[PET-OMat-S (machine-learned potential)] B1 lead selenide: V/N = 30.0 Å^3/atom [experiment: volume = 28.71 Å³/atom (diffraction)]